Simulation summary

## ScNbO4 [Cmc21], +0.8% biaxial strain in the (001) plane
hybrid DFT (HSE06) results
calculated smallest direct gap: 4.478 eV
energy relative to the unstrained cell: 1.455 meV/atom
mean in-plane stress, positive in tension: 2.295 GPa
expt.: unstrained ScNbO4 (monoclinic wolframite-type, P2/c): band gap 4.8 eV (powder, UV-vis diffuse reflectance)

## β-BaZrP₂O₈
AM05 results
calculated smallest direct gap: 4.083 eV

## LiInSe2 [I-42d], on the lattice of LiGaSe2
r²SCAN+D4 results
calculated smallest direct gap: 2.338 eV
expt.: unstrained LiInSe2 (Pna21): band gap 2.83 eV (300 K, UV-vis-NIR transmission)

## HfSn₃SSe₇ [P3m1, No. 156]
rVV10 results
calculated smallest direct gap: 0.724 eV

## SnSi₄C₅ [I-4, No. 82]
HSEsol results
calculated smallest direct gap: 2.950 eV

## BaPdO₃ [R-3, No. 148]
AM05 results
calculated smallest direct gap: 0.716 eV

## LuVO₄ [Cmcm, No. 63]
hybrid DFT (HSE06) results
calculated smallest direct gap: 4.851 eV
expt.: LuVO4 (I41/amd): band gap 3.87 eV (luminescence excitation spectra)

## HfSn₂GeO₈ [Cmmm, No. 65]
hybrid DFT (HSE06) results
calculated smallest direct gap: 3.659 eV

## ScInSe₂ [P6₃/mmc, No. 194], +2% biaxial strain in the (0001) plane, other dimensions held
evGW@r²SCAN results
calculated smallest direct gap: 2.593 eV

## wurtzite ZnSe, +1% biaxial strain in the (11-20) plane
DD-RSH-CAM results
calculated smallest direct gap: 2.755 eV
expt.: unstrained ZnSe (wurtzite, P63mc): band gap 2.8 eV (0 K, direct)

## Ag2SiSe2Te [Cmc21]
DFT (LDA) results
calculated smallest direct gap: 0.586 eV

## Al₅P₂AsBi₂ [I-4m2, No. 119]
evGW0@r²SCAN results
calculated smallest direct gap: 1.074 eV